Simulation summary

| compound | space group | case | method | calculated E_gap [eV] | lab value |
|---|---|---|---|---|---|
| As2S3 | P-1 | +1.5% uniaxial strain along [010] | PBEsol+D3(BJ) | 1.9 | unstrained As2S3 (amorphous): optical gap = 2.28 eV (300 K, photon energy where absorption coefficient is 100 cm-1, optical absorption) |
| wurtzite-stannite CZGSe | - | under biaxial strain of +0.8% in the (100) plane | r2SCANh | 0.8 | unstrained Cu2ZnGeSe4 (phase not stated): band gap = 1.57 eV (300 K, direct, average or recommended value) |
| PdS₅ | C2/m, #12 | - | WC | 0.3 | - |
| Fe₅Co | Amm2, #38 | in the CoNi₅ lattice | HSE03 | 0.0 | - |
| Na4SnPb3Br12 | I4/m | - | TM | 1.8 | - |
| cesium germanium tribromide | P4/mmm, #123 | - | rev-vdW-DF2 | 0.6 | - |
| CrVO4-type gallium orthophosphate | Cmcm, #63 | - | HSE06 | 5.3 | GaPO4 (P3121): band gap = 7.1 eV |
| ordered Cu₅Al₀.₅In₀.₅ | P6̄2m, #189 | - | SCAN+rVV10 | 0.0 | - |
| Y5O7 | C2/m | +4.5% uniaxial strain along [010], other dimensions held | HSE06 | 0.0 | - |
| potassium trisulfide | Cmc2₁, #36 | under uniaxial strain of +0.8% in the [100] direction | PBEsol | 1.3 | - |
| CoZrSi | Pnma, #62 | - | LDA | 0.0 | - |
| GaCoMoC | P6̄m2, #187 | - | HISS | 0.0 | - |